Calculated properties

When Bi1 Fr3 O4 (space group No. 2) is calculated with r2SCAN+rVV10, the volume is 25.0 Å³/atom.
We ran r2SCAN+rVV10 on K3La3HfSe8 (space group R-3m) and found that its volume is 32.5 Å³/atom.
When K3 La3 Se8 Zr1 (space group No. 166) is calculated with r2SCAN+rVV10, the volume is 32.5 Å³/atom.
We ran r2SCAN on Rh2 Sc3 Si4 (space group No. 62) and found that its volume is 16.3 Å³/atom.
We ran r2SCAN on U3Si2 (triuranium disilicide) (space group No. 127) and found that its volume is 21.9 Å³/atom.
We ran r2SCAN+rVV10 on Ag4 Ba2 Bi3 Ge1 (space group No. 115) and found that its volume is 27.3 Å³/atom.
We ran r2SCAN on Ga1 Mg4 Rh1 (space group No. 15) and found that its volume is 20.1 Å³/atom.
When La6Mg5Sn (space group Cmmm) is calculated with r2SCAN, the volume is 31.3 Å³/atom.
We ran r2SCAN+rVV10 on InTe3 (space group Cmcm) and found that its volume is 30.7 Å³/atom.
When Ca6 Cl3 N1 P2 (space group No. 12) is calculated with r2SCAN, the volume is 23.4 Å³/atom.
We ran r2SCAN on Pd2O3 (dipalladium trioxide) (space group No. 65) and found that its volume is 11.4 Å³/atom.
We ran r2SCAN on Ge1 Pd1 Sr1 (space group No. 187) and found that its volume is 24.2 Å³/atom.
When ordered MgIn0.5Al0.5F4 (space group No. 12) is calculated with r2SCAN, the volume is 13.6 Å³/atom.
When ordered Mg2In2.5Ga0.5 (space group No. 123) is calculated with r2SCAN, the volume is 22.6 Å³/atom.
When Ge1 Ni2 Y2 (space group No. 15) is calculated with r2SCAN, the volume is 18.1 Å³/atom.
When Cr1 Ga1 Se3 (space group No. 36) is calculated with r2SCAN+rVV10, the volume is 22.3 Å³/atom. Measurements on Cr1 Ga1 Se3 (Pnma) find a volume of 23.41 Å³/atom (diffraction).